formula  symmetry  method  bulk modulus B [GPa]  lab value
Mg3NiSi3 (magnesium nickel silicide)  C2/m  r2SCAN  86  -
SrCaMnO4 (strontium calcium manganese oxide)  I4mm  r2SCAN+U  147  -
InGa7As8  F-43m  r2SCAN  70  -
As1 S4 Th5  Immm  r2SCAN  118  -
Sb2 Sc3 Te1  I4/mmm  r2SCAN  69  -
3R-CuCrO2  -  r2SCAN+U  174  bulk modulus 156 GPa (3-layer polytype, powder, synchrotron XRD in diamond anvil cell)
Mg1 O3 Te1  R-3  r2SCAN  52  -
RbTbZnTe3  Cmcm  r2SCAN+rVV10  23  -
Sb3 Si1 Zr2  P-4m2  r2SCAN  101  -
Zr3Te2 (zirconium telluride)  I4/mmm  r2SCAN+rVV10  53  -
MgMnCr4O8 (magnesium manganese chromium oxide)  F-43m  r2SCAN+U  187  -
AuInTe2 (gold indium telluride)  I-42d  r2SCAN  49  -
S1 Se3 Zn4  R3m  r2SCAN  68  -
intermetallic LaMg4Ni  P-62m  r2SCAN  48  -
intermetallic YPd5Hg2  I4/mmm  r2SCAN  131  -
CsBaNbS4 (cesium barium niobium sulfide)  P21/m  r2SCAN  15  -